At the r2SCAN+rVV10 level, Cl1 Er1 S1 (Pmmn) shows a ρ_calc of 5.05 g/cm^3 and a formation energy with respect to competing phases of -3 meV/atom.

According to r2SCAN, RaSn2P2 (I41/amd) has a net magnetization of 0.0 μ_B/atom.

At the r2SCAN level, Ge1 Li3 (P63/mmc) shows a formation energy of -0.3 eV/atom.

According to r2SCAN+rVV10, ZrCuSiAs-type LaZnAsO has an average electron effective mass of 0.25 m₀.

At the PBE level, P1 Re3 Si2 Ti3 (P-62m) shows a cell volume per atom of 14 Å3/atom.

According to r2SCAN, B2 Lu1 Os1 (Pnma) has a net magnetization of 0.0 μ_B/atom.

According to r2SCAN, NiHfS2 (P3m1) (temperature: 600, doping: 21) has an inertial (conductivity) effective mass at 10²¹ electrons/cm³ and 600 K of 0.98 m₀, a Fermi surface complexity factor at an electron concentration of 10²¹ cm⁻³ and 600 K of 6.4, a best-axis power factor S²σ at optimal electron doping at 600 K for a relaxation time of 10 fs of 78.1 μW/(cm K²), a conductivity effective mass m*c at 600 K for a hole concentration of 10²¹ cm⁻³ of 0.65 m₀, a Fermi surface complexity factor at a hole concentration of 10²¹ cm⁻³ and 600 K of 1.2 and a doping-optimized p-type power factor along the most favorable axis at 600 K for a 10 fs scattering time of 15.3 μW/(cm K²).

According to r2SCAN, C1 S3 Y4 (I4/mmm) has a formation energy of -1.9 eV/atom.

At the r2SCAN+rVV10 level, Bi1 Li1 Tl3 (I4mm) shows a flat-surface solar absorptance of 25 %, a Q_LSP (−ε′/ε″) at 532 nm of 0.80, a reflectance at 532 nm of 74 %, a visible light transmittance of a film 10 nm thick of 16 %, a reflectivity difference ΔR between polarisations at λ = 532 nm of 2 points and an intermediate-to-maximum principal plasma frequency ratio of 1.

According to HSE06, As1 B1 O3 (P213) has a calculated minimum direct band gap of 6.38 eV.

At the r2SCAN level, I1 Lu1 O3 Zr1 (C2/m) (remark: without LO-TO splitting) shows a highest phonon wavenumber at q = 0 (without LO–TO splitting) of 701 cm-1.

At the r2SCAN+rVV10 level, Ba2 Bi1 S4 Tl1 (P2/c) shows an average electron effective mass of 0.45 m₀.

According to PBE, Ag2YBiS4 (P3m1) has a largest principal effective mass of holes of 2.48 m₀, a DOS effective mass md* for holes of 5.43 m₀, a VB1–VB2 splitting at the VBM of 0.48 eV, a minimum splitting between the top two valence bands near the VBM of 0.22 eV and a valence-band complexity factor of 7.6.

At the r2SCAN+rVV10 level, sodium hydrosulfide (R3m) shows a cell volume per atom of 16 Å3/atom.

At the HSE06 level, YH2Se2Br (P21/m) shows a calculated minimum direct band gap of 2.51 eV.

According to r2SCAN, aluminum hydride (Pm-3m) has a net magnetization of 0.0 μ_B/atom.

According to r2SCAN, As2 Ge1 S6 Tl2 (P-3) has an average electron effective mass of 0.38 m₀.

At the r2SCAN+U, averaged at 300 K level, Cs2 I6 Mn1 V1 (Fm-3m) shows an average effective mass of holes of 3.40 m₀.

According to r2SCAN, Y2ScMg4Ir3 (P4/mbm) has a net magnetization of 0.0 μ_B/atom.

According to PBEsol, Be2 P3 Sc2 (R-3m) has a logarithmic average phonon frequency ω_log of 30.6 meV and a λ⟨ω²⟩ of 200 meV².

At the r2SCAN level, Au1 Li2 Sb1 (F-43m) shows a cell volume per atom of 18 Å3/atom. When it is measured, the volume is 16.71 Å³/atom (diffraction).

According to r2SCAN+rVV10, In3 Sb1 Se2 (P3m1) has a formation energy of -0.4 eV/atom.

At the r2SCAN level, C1 Cd1 Zr2 (P63/mmc) shows an electrical resistivity due to phonon scattering at 300 K in the direction of highest conductivity, calculated with r²SCAN of 20.32 μΩ-cm, a resistivity anisotropy ρ_max/ρ_min (r2SCAN) of 5.91, a phonon-limited resistivity at 77 K from the Ziman formula (r2SCAN) of 4.69 μΩ-cm, a phonon-limited temperature coefficient of resistivity α (r2SCAN, 300 K) of 0.38 % per K, a r2SCAN Drude scattering time τ at 300 K of 11.1 fs and a Drude plasma frequency calculated with r2SCAN of 3.96 eV.

At the r2SCAN level, YRuGeSb (Immm) shows a cell volume per atom of 21 Å3/atom.

According to r2SCAN, Ba1 Ge1 O6 Te1 (P312) has a ρ_calc of 5.44 g/cm^3, a formation energy with respect to competing phases of -55 meV/atom and an E_coh per atom of 4.76 eV/atom.

According to HSE06, Hg2 In1 Na1 O4 (C2/m) has a calculated minimum direct band gap of 2.92 eV.

According to vdW-DF-cx, Al1 Ge1 Se1 (R-3m) has a cell volume per atom of 24 Å3/atom.

At the HSE06 level, Ag2 Na4 Se3 (Immm) shows a calculated Eg of 1.5 eV.

According to HSE06, Bi1 O6 Sb1 Sn1 (P312) has a net magnetization of 0.0 μ_B/atom.

At the HSE06 level, Be1 Te2 Zn1 (R3m) shows a calculated minimum direct band gap of 3.02 eV.

At the r2SCAN+rVV10 level, Ba2 Hg3 (Immm) shows a net magnetization of 0.0 μ_B/atom.

At the r2SCAN level, CsTlF4 (P4/mmm) shows a cell volume per atom of 22 Å3/atom.